Computed values

[r2SCAN] Cd2SrRb2S4 (space group No. 12), (001) in-plane biaxial strain of -2%: volume = 28 Å³ per atom
[BEEF-vdW] SO2 (space group Aea2), at 3 GPa: volume = 17 Å³ per atom; vs measured: SO2 (Aea2) at ambient pressure: volume 18.45 Å³/atom (143 K, diffraction)
[PET-MAD-S 1.6+D3(BJ) (machine-learned potential)] ordered HfS2Br1.5Cl0.5 (space group No. 1): volume = 25 Å³ per atom
[SCAN+rVV10] t-ZrO2, at a pressure of 20 GPa: volume = 10 Å³ per atom; vs measured: ZrO2 (P42/nmc) at ambient pressure: volume 11.16 Å³/atom (diffraction)
[PBEsol] ordered AlP0.2As0.8 (space group No. 160): volume = 22 Å³ per atom
[SCAN] Al2AuAgO4 (space group No. 187), at a pressure of 5 GPa: volume = 11 Å³ per atom
[PET-OMAD-S (machine-learned potential)] CrB-type NiB: volume = 8 Å³ per atom; vs measured: volume 8.02 Å³/atom (diffraction)
[HSE06] CuPt2Y2 (space group No. 71): volume = 20 Å³ per atom
[r2SCAN] IrPdHf2 (space group Fm-3m): volume = 18 Å³ per atom
[r2SCAN] A15 V3Ga (space group Pm-3n): volume = 13 Å³ per atom
[r2SCAN] ordered Sn0.25Si0.375Ge0.375 (space group No. 6): volume = 24 Å³ per atom
[WC] ZnCd5Se6 (space group P31m): volume = 27 Å³ per atom
[PBEsol] CdZn2SeTe2 (space group P2), +1.2% uniaxial strain along [010]: volume = 25 Å³ per atom
[r2SCAN+D3(BJ)] Lu2YF3Br6 (space group No. 12), uniaxial strain ε = -0.5% along [001]: volume = 28 Å³ per atom
[PET-OMat-S (machine-learned potential)] NaAgLiSb (space group P63mc), -1% biaxial strain in the (0001) plane: volume = 22 Å³ per atom
[HISS] TaTl2FrO4 (space group No. 121): volume = 23 Å³ per atom
[PBEsol] BaPtTe (space group P63/mmc): volume = 28 Å³ per atom
[PBEsol] CoTa2P (space group No. 38): volume = 14 Å³ per atom
[GFN1-xTB (tight binding)] Al2InPAs2 (space group No. 119): volume = 23 Å³ per atom
[LDA] K3H2F (space group No. 164): volume = 19 Å³ per atom
[HSE06] NaHS (space group No. 11): volume = 17 Å³ per atom
[optB88-vdW+U] ordered Mg0.25Zn0.75S0.75Se0.25 (space group No. 156): volume = 21 Å³ per atom
[PET-OMat-S (machine-learned potential)] ScPSe (space group No. 139): volume = 18 Å³ per atom
[LDA] ordered In0.5Al0.5P0.5As0.5 (space group No. 25): volume = 24 Å³ per atom
[HSE06] L12 Fe3Ga (space group Pm-3m), +1% biaxial strain in the (001) plane: volume = 13 Å³ per atom; vs measured: unstrained Fe3Ga (Pm-3m): volume 12.45 Å³/atom (diffraction)
[vdW-DF3-opt2] Mo5Al (space group No. 65): volume = 15 Å³ per atom
[AM05] ordered Cu2ZrSe1.5S1.5 (space group No. 8): volume = 20 Å³ per atom
[rVV10] Mo3ReSe8 (space group No. 187): volume = 21 Å³ per atom
[LDA] Al5IrTi (space group No. 123): volume = 16 Å³ per atom
[LDA] Ge2STe (space group Cm), +0.5% biaxial strain in the (100) plane: volume = 22 Å³ per atom
[r2SCAN+D3(BJ)-ATM] Ca2SrAs2 (space group No. 164), (0001) in-plane biaxial strain of -2.4%: volume = 29 Å³ per atom
[HSE06] Y4Au3Li (space group P4/mmm): volume = 24 Å³ per atom